DFT results

In₃Al₄P₂As₅ (P1, triclinic), substitutional S on the P site (site 2 of 2), sublattice concentration 1/4 / HSE06 / calculated largest eigenvalue gap in the neighborhood of the Fermi level 1.663 eV / calculated energy gap between occupied and unoccupied states 0.000 eV
GeSi₁₁ (P31m, trigonal) / PBEsol / calculated largest eigenvalue gap in the neighborhood of the Fermi level 0.292 eV / calculated energy gap between occupied and unoccupied states 0.292 eV
Cd4ZnS5 (I-4), As substituting for S (next to 4 Cd), 1 in 15 / DD-PBE0 / calculated largest eigenvalue gap in the neighborhood of the Fermi level 0.927 eV / calculated energy gap between occupied and unoccupied states 0.630 eV / M_tot per cell 1 Bohr magnetons / largest single-site spin moment (m_max) 0.287 Bohr magnetons
spinel Mg₂SiO₄, substitutional Co on the Mg site, sublattice concentration 1/16 / HSE06 (remark: doubtful) / calculated largest eigenvalue gap in the neighborhood of the Fermi level 2.746 eV [observed: undoped Mg2SiO4 (forsterite, Pnma): band gap 8.8 eV]
SnSSe (R3m), neutral S vacancy (site 2 of 2), 24-atom cell / HSE06 / calculated largest eigenvalue gap in the neighborhood of the Fermi level 1.112 eV / calculated energy gap between occupied and unoccupied states 1.112 eV [observed: SnSSe (alloy, P-3m1): band gap 1.59 eV (nanostructure, diffuse reflectance)]
BaLaCuS₃ (barium lanthanum copper sulfide) (Pnma, orthorhombic) / r2SCAN+D4 / calculated largest eigenvalue gap in the neighborhood of the Fermi level 1.266 eV / calculated energy gap between occupied and unoccupied states 1.266 eV
SrCuNiF6 (C2), neutral F vacancy (site 3 of 3), 27-atom cell / LC-ωPBE (remark: doubtful) / calculated largest eigenvalue gap in the neighborhood of the Fermi level 5.047 eV
rhombohedral Bi2Se3 (R-3m) / optB86b-vdW / calculated largest eigenvalue gap in the neighborhood of the Fermi level 0.319 eV / calculated energy gap between occupied and unoccupied states 0.319 eV [observed: band gap 0.27 eV (tetradymite, 298 K)]
defect chalcopyrite HgAl₂Te₄, substitutional In on the Al site (site 2 of 2), sublattice concentration 1/10 / CAM-B3LYP / calculated largest eigenvalue gap in the neighborhood of the Fermi level 4.527 eV / calculated energy gap between occupied and unoccupied states 4.527 eV
BaTlO6I (P312), neutral O interstitial, 27-atom cell / DD-RSH-CAM / calculated largest eigenvalue gap in the neighborhood of the Fermi level 4.219 eV / calculated energy gap between occupied and unoccupied states 4.219 eV
CdZnGeO₄ (Cm, monoclinic), substitutional N on the O site (site 4 of 8), 12.5% N substitution / PBEsol0 / calculated largest eigenvalue gap in the neighborhood of the Fermi level 1.997 eV / calculated energy gap between occupied and unoccupied states 1.997 eV / M_tot per cell 1 Bohr magnetons / largest single-site spin moment (m_max) 0.620 Bohr magnetons
BaHgSe2 (Pmc21) / evGW0@PBEsol / calculated largest eigenvalue gap in the neighborhood of the Fermi level 1.669 eV / calculated energy gap between occupied and unoccupied states 1.669 eV [observed: band gap 1.56 eV (optical diffuse reflectance spectroscopy)]
Sr₂ScRuO₆ (strontium scandium ruthenium oxide) (C2/m, monoclinic), neutral interstitial O, cell size N_atoms = 30 / HSE06 (remark: not the ground state) / calculated largest eigenvalue gap in the neighborhood of the Fermi level 1.946 eV / calculated energy gap between occupied and unoccupied states 1.946 eV / M_tot per cell 9 Bohr magnetons / largest single-site spin moment (m_max) 1.816 Bohr magnetons
SnSi7Ge8 (Amm2), neutral Sn-on-Si antisite (site 2 of 4), 32-atom cell / evGW0@r2SCAN / calculated largest eigenvalue gap in the neighborhood of the Fermi level 0.694 eV / calculated energy gap between occupied and unoccupied states 0.694 eV
Mg₃Pb₅S₈ (magnesium lead sulfide) (Amm2, orthorhombic), neutral S vacancy (site 2 of 6), cell size N_atoms = 32 / PBEsol / calculated largest eigenvalue gap in the neighborhood of the Fermi level 0.480 eV / calculated energy gap between occupied and unoccupied states 0.480 eV
RuSi₄P₄ (P1, triclinic) / HSE06 / calculated largest eigenvalue gap in the neighborhood of the Fermi level 2.239 eV / calculated energy gap between occupied and unoccupied states 2.239 eV [observed: optical gap 1.9 eV (at an unstated temperature, by diffuse reflectance)]